Compound & Space group & Case & measured & Theory & Result \\
\hline
AgF6Rb2Ti & Fm-3m & - & - & HSE06 hybrid DFT & largest single-site spin moment (m_max) 0.929 μB \\
AlMo4Se8 & R3m & - & - & SCAN & largest single-site spin moment (m_max) 0.246 μB \\
AgCrZrS4 & P2/m & on the lattice of AgCrZrSe4 & - & HSEsol & largest single-site spin moment (m_max) 3.169 μB \\
wolframite nickel tungsten oxide & - & AFM, alternating (001) planes & NiWO4 (P2/c): ordered moment = 2.25 μB (for Ni, by neutron diffraction, on a single crystal) & DFT (PBEsol) & largest single-site spin moment (m_max) 1.454 μB; total energy relative to the FM-initialised calculation -18.01 meV per Ni atom \\